Computed values

Task: estimate the GGA-PBEsol result for skutterudite Ru4LaSb12 (-0.75% [001] uniaxial strain).
Answer: volume 23.3 Å³/atom

Task: estimate the GGA-PBEsol result for AgNi2Sc3 in P4/mmm, No. 123 (cell parameters taken from Sc3Pd2Ag).
Answer: bulk modulus 72 GPa

Task: estimate the MS0 result for bismuth orthoniobate in I4_1/amd, No. 141.
Answer: formation energy -2.15 eV/atom

Task: estimate the PET-OMat-S (machine-learned potential) result for Ga2Au2LuMg2 in R-3m, No. 166 (remark: without LO-TO splitting).
Answer: highest zone-center phonon frequency 254 cm-1

Q: What does r²SCAN give for AgRbSiH6 in P312, No. 149?
A: The mean electron effective mass is 0.38 m_e.

Q: What does r²SCAN give for Sr3C in Cmme, No. 67 (at 2 gigapascals)?
A: The lattice constant a is 6.621 Å, the lattice constant b is 20.93 Å, the lattice constant c is 3.777 Å, the density is 3.488 g/cm³, the mean distance to the nearest neighbour is 2.886 Å and the shortest distance from Sr to its first shell of neighbours is 2.594 Å.

Task: estimate the HSE result for NiFe2B in I-4, No. 82 (+4.5% [100] uniaxial strain) (remark: doubtful: the cells may differ in a second way, such as a distortion that only some of them made, so their differences needn't come from the stated change).
Answer: net magnetic moment 1.53 μB/atom

Q: What does GGA-PBEsol give for K2CaBr4 in I4/mmm?
A: The computed smallest direct gap is 4.110 eV.

Q: What does r2SCAN+D3(BJ) give for C12H14Ru in P2_12_12_1, No. 19?
A: The volume is 8.4 Å³/atom.
Experiment gives C12H14Ru (P212121) a volume of 8.68 Å³/atom (100 K, diffraction).

Task: estimate the r²SCAN result for Al3Zr2Hf2 in P6/mmm, No. 191.
Answer: density of states within about 0.2 eV of the Fermi level 0.466 states/eV per atom

Task: estimate the SevenNet-l3i5 (machine-learned potential) result for SrBa2I6 in P-62m, No. 189.
Answer: volume 41.7 Å³/atom

Task: estimate the DFT-LDA result for Ba3GeO in Pm-3m, No. 221.
Answer: bulk modulus 47 GPa

Task: estimate the HSE result for 211 MAX phase chromium aluminium carbide.
Answer: density of states within about 0.2 eV of the Fermi level 0.307 states/eV per atom, shear modulus (Hill average) 164.3 GPa, Young's modulus (Hill average) 394.7 GPa, elastic constant C11 437.9 GPa, elastic constant C12 111.4 GPa and elastic constant C13 121.2 GPa
Experimentally, Cr2AlC (P63/mmc) has a shear modulus of 121 GPa (ceramic) and a Young's modulus of 282 GPa (polycrystal, 298 K, dense hot-pressed sample).

Q: What does r2SCANh give for RbKCdO2 in I4mm?
A: The computed smallest direct gap is 2.765 eV and the median energy of the optical transitions is 7.104 eV.

Q: What does GGA-PBEsol give for tristrontium tungstate in C2/m, No. 12 ((010)-plane biaxial strain: +2%)?
A: The mean electron effective mass is 0.93 m_e.

Task: estimate the vdW-DF-C09 result for VZrPbSrO6 in F-43m, No. 216 (cell parameters taken from SrCaZrVO6).
Answer: net magnetic moment 0.10 μB/atom

Task: estimate the r2SCAN+D3(BJ) result for cyclododecasulfur (sulphur).
Answer: volume 25.5 Å³/atom
Experiment gives it a volume of 26.05 Å³/atom (diffraction).

Task: estimate the DFT-LDA result for HgPtVLi in F-43m, No. 216.
Answer: elastic constant C44 69.72 GPa, Poisson's ratio (Hill average) 0.394, longitudinal speed of sound in a polycrystal 4.030 km/s, transverse speed of sound in a polycrystal 1.688 km/s and elastic Debye temperature 232.9 K

Q: What does GGA-PBEsol give for zinc-blende tungsten mononitride?
A: The volume is 12.4 Å³/atom.
Experiment gives WN (P-6m2) a volume of 10.23 Å³/atom (diffraction).

Q: What does HSE give for Zr4CN in Cmmm, No. 65 (remark: doubtful: it includes the strain energy of another functional's geometry)?
A: The formation energy is -1.05 eV/atom.

Task: estimate the EAM (force field) result for Co5W in Cmmm, No. 65 (remark: doubtful: it relaxed to a cell whose proportions differ from the given one's by over 8%).
Answer: volume 12.0 Å³/atom

Task: estimate the PET-OMat-S (machine-learned potential) result for PbPtU in P-62m, No. 189.
Answer: bulk modulus 96 GPa

Q: What does DD-r2SCANH give for C2H12N12O4 in C2/c, No. 15?
A: The computed band gap is 5.10 eV.

Task: estimate the HSE06+D3(BJ) result for vanadium(IV) selenide in P-3m1, No. 164 (AFM, alternating (0001) planes).
Answer: computed band gap 0.00 eV

Task: estimate the CHGNet 0.3.0 (machine-learned potential) result for PdLaSi2 in Cmcm, No. 63 ((001)-plane biaxial strain: +0.75%).
Answer: volume 19.9 Å³/atom

Task: estimate the r²SCAN result for ScRhInAl4 in P4/mmm.
Answer: density of states within about 0.2 eV of the Fermi level 0.268 states/eV per atom, shear modulus (Hill average) 63.65 GPa, Young's modulus (Hill average) 158.7 GPa, elastic constant C11 211.8 GPa, elastic constant C12 43.98 GPa and elastic constant C13 58.19 GPa

Q: What does r2SCAN+D3(BJ) give for Au2GeSe3 in Cmc2_1, No. 36 ((100)-plane biaxial strain: -0.75%)?
A: The lattice constant a is 11.92 Å, the lattice constant b is 8.172 Å, the lattice constant c is 6.306 Å, the density is 7.605 g/cm³, the mean distance to the nearest neighbour is 2.388 Å and the shortest distance from Au to its first shell of neighbours is 2.433 Å.

Q: What does HSE give for SnCuPd2 in P4/mmm, No. 123 (at 4 gigapascals)?
A: The volume is 15.1 Å³/atom.

Task: estimate the GGA-PBEsol result for Ga2Cu2La in P4/nmm, No. 129 (cell parameters taken from SrCu2Ga2).
Answer: mean distance to the nearest neighbour 2.633 Å and mean distance from the La site to its 16 nearest neighbours 3.278 Å

Q: What does r2SCAN+rVV10 give for PtS2F2 in C2/m, No. 12?
A: The formation energy is -0.49 eV/atom.

Q: What does GGA-PBEsol give for CaLaAg in I4mm (on the lattice of CaLaZn)?
A: The computed band gap is 0.00 eV.

Task: estimate the GGA-PBEsol result for CuKCsBrCl6 in P4/nmm, No. 129.
Answer: volume 28.3 Å³/atom